Simulation summary

ω-tungsten diboride by r2SCAN -> incompressibility 337 GPa; vs experiment: bulk modulus = 349 GPa (powder, ultrasonic)
La$_2$Cr$_2$CSi$_2$ (I4/mmm) by HSE06 -> incompressibility 68 GPa
CaCoNiSi$_2$ (I-4m2) by r2SCAN -> incompressibility 116 GPa
MgMn$_2$SSe$_2$ (Imm2) by PBEsol (remark: not the ground state) -> incompressibility 56 GPa
LaInSeTe (R3m) by PBEsol -> incompressibility 33 GPa
FrKNaBi (P-3m1) by PBEsol -> incompressibility 10 GPa
SrOs$_2$O$_6$ (P6$_3$/mcm) by PBEsol -> incompressibility 101 GPa
Rb$_3$TeO$_3$F$_3$ (R3), same cell size and shape as Cs$_3$TeO$_3$F$_3$ by PBEsol -> incompressibility 15 GPa
Y$_3$Co$_2$Zn (P4/mmm) by HSE06 (remark: doubtful) -> incompressibility 64 GPa
VCrP (P-31m) by PBEsol -> incompressibility 123 GPa
MoIr$_3$Al$_2$ (P4/mmm) by PET-MAD-S 1.6 (machine-learned potential) -> incompressibility 224 GPa
Fe$_3$Cu$_2$Co$_2$ (C2/m) by MACE-MPA-0 (machine-learned potential) -> incompressibility 151 GPa
Pb$_2$CaNSb (P4/mmm) by PET-OMat-S (machine-learned potential) -> incompressibility 55 GPa
TiPSe (Immm) by PET-OMat-S (machine-learned potential) -> incompressibility 101 GPa
TiFe$_3$Cd$_2$ (P4/mmm) by PET-OMat-S (machine-learned potential) -> incompressibility 88 GPa
Nb$_5$VRhNi (Pmm2) by PET-OMat-S (machine-learned potential) -> incompressibility 187 GPa